{"formula": "bct In", "case": "+1% [100] uniaxial strain", "measured": "unstrained In (I4/mmm): volume 26.02 Å³/atom (diffraction)", "xc": "r2SCAN", "volume [Å³/atom]": 26}
{"formula": "YGaN2", "sg": "P-4m2", "case": "ε_biax = -3% in the (001) plane", "xc": "PBEsol", "volume [Å³/atom]": 14}
{"formula": "rhombohedral GeTe", "case": "[1-100] axis strained by -3%, remaining dimensions unchanged", "xc": "PBE", "energy relative to the unstrained cell [meV/atom]": 6.987, "uniaxial stress, positive in tension [GPa]": -2.608}
{"formula": "Y2C", "sg": "R-3m", "case": "at 6 GPa", "measured": "Y2C (R-3m) at ambient pressure: resistivity 217 μΩ cm (polycrystal, 300 K)", "xc": "PBEsol", "phonon-limited resistivity at 300 K [μΩ cm]": 48}
{"formula": "GaAlP2", "sg": "P3m1", "xc": "PBEsol", "lowest optical phonon at the zone centre (negative if imaginary) [cm⁻¹]": 85.68, "mean lattice thermal conductivity at 300 K [W/(m K)]": 49.14, "lattice thermal conductivity across the c axis at 300 K [W/(m K)]": 53.74, "lattice thermal conductivity along the c axis at 300 K [W/(m K)]": 39.95, "mean lattice thermal conductivity at 300 K with a single isotope of each element [W/(m K)]": 50.23}
{"formula": "NaLi2Bi", "sg": "Fm-3m", "case": "keeping the NaLi2Sb lattice", "xc": "HSE06@PBE", "calculated band gap [eV]": 0.9}
{"formula": "anatase HfO2", "measured": "HfO2 (phase not stated): Poisson's ratio 0.25 (bulk value)", "xc": "PBEsol", "remark": "doubtful", "Poisson's ratio (Hill average)": 0.383, "longitudinal speed of sound in a polycrystal [km/s]": 5.580}
{"formula": "Nb2BAs", "sg": "P63/mmc", "xc": "revPBE", "calculated band gap [eV]": 0.0}
{"formula": "rock-salt SrS", "sg": "Fm-3m", "case": "+4.5% shear strain between [001] and [110]", "xc": "PBEsol", "remark": "doubtful", "mean electron effective mass [m_e]": 0.40}
{"formula": "TiTaVC2", "sg": "R3m", "xc": "PBE", "density of states within about 0.2 eV of the Fermi level [states/eV per atom]": 0.428}
{"formula": "beta-cristobalite SiO2", "sg": "I-42d", "case": "+0.75% biaxial strain in the (001) plane", "measured": "unstrained SiO2 (P42/mnm): optical gap 8.75 eV (single crystal, 290 K, optical absorption threshold)", "xc": "PBE+D3(BJ)", "calculated smallest direct gap [eV]": 6.538}
{"formula": "fluorite-type LaH2", "sg": "Fm-3m", "case": "-1% biaxial strain in the (001) plane", "xc": "WC", "density of states within about 0.2 eV of the Fermi level [states/eV per atom]": 0.316, "mean Fermi velocity [10⁵ m/s]": 5.098}
{"formula": "beta-LiAl", "sg": "Fd-3m", "case": "at 10 GPa", "measured": "LiAl (NaTl type, Fd-3m) at ambient pressure: band gap 0 eV (metallic, no gap)", "xc": "r2SCAN", "calculated band gap [eV]": 0.0}
{"formula": "WSiC2", "sg": "P63mc", "xc": "PET-OMat-S (machine-learned potential)", "bulk modulus [GPa]": 216}
{"formula": "VMoCSi", "sg": "P3m1", "xc": "PBEsol", "remark": "without LO-TO splitting", "highest zone-center phonon frequency [cm-1]": 653}
{"formula": "A15 Nb3Sn", "sg": "Pm-3n", "xc": "r2SCAN", "density of states within about 0.2 eV of the Fermi level [states/eV per atom]": 1.355}
{"formula": "Cs2HF", "sg": "P4/mmm", "xc": "r2SCAN", "calculated band gap [eV]": 2.8}
{"formula": "Zn2SeTe", "sg": "P-4m2", "case": "2 GPa", "measured": "ZnSe0.5Te0.5 (alloy, F-43m) at ambient pressure: band gap 2.3 eV", "xc": "PBE0@PBE", "calculated smallest direct gap [eV]": 2.704}
{"formula": "tetragonal Pt2Si", "case": "shear strain of +3.38% between the [100] and [001] directions", "xc": "RPBE", "density of states within about 0.2 eV of the Fermi level [states/eV per atom]": 0.258, "mean Fermi velocity [10⁵ m/s]": 10.29, "energy relative to the unstrained cell [meV/atom]": 3.206, "shear stress [GPa]": 1.860}
{"formula": "WCu2Pt", "sg": "P4/mmm", "xc": "PBEsol", "mean distance to the nearest neighbour [Å]": 2.657, "lattice constant a [Å]": 3.758, "lattice constant c [Å]": 3.837, "mean distance from the Cu site to its 12 nearest neighbours [Å]": 2.676}
{"formula": "T2-MgAl2C2", "case": "4 GPa", "xc": "PBE", "mean electron effective mass [m_e]": 0.36}
{"formula": "RuCoSi", "sg": "F-43m", "xc": "r2SCAN", "density of states within about 0.2 eV of the Fermi level [states/eV per atom]": 0.666, "mean Fermi velocity [10⁵ m/s]": 4.723, "spin polarisation near the Fermi level [%]": -6.12, "largest spin moment on one atom [μB]": 1.301}
{"formula": "kotulskite (PdTe)", "case": "3 GPa", "measured": "PdTe (NiAs-type hexagonal, P63/mmc) at ambient pressure: resistivity 61.7 μΩ cm (single crystal, 300 K, four-probe resistivity)", "xc": "r2SCAN", "phonon-limited resistivity at 300 K [μΩ cm]": 25}
{"formula": "δ-Al3Ni2", "case": "[0001] axis strained by +3%, remaining dimensions unchanged", "xc": "PBEsol", "phonon-limited resistivity at 300 K [μΩ cm]": 6}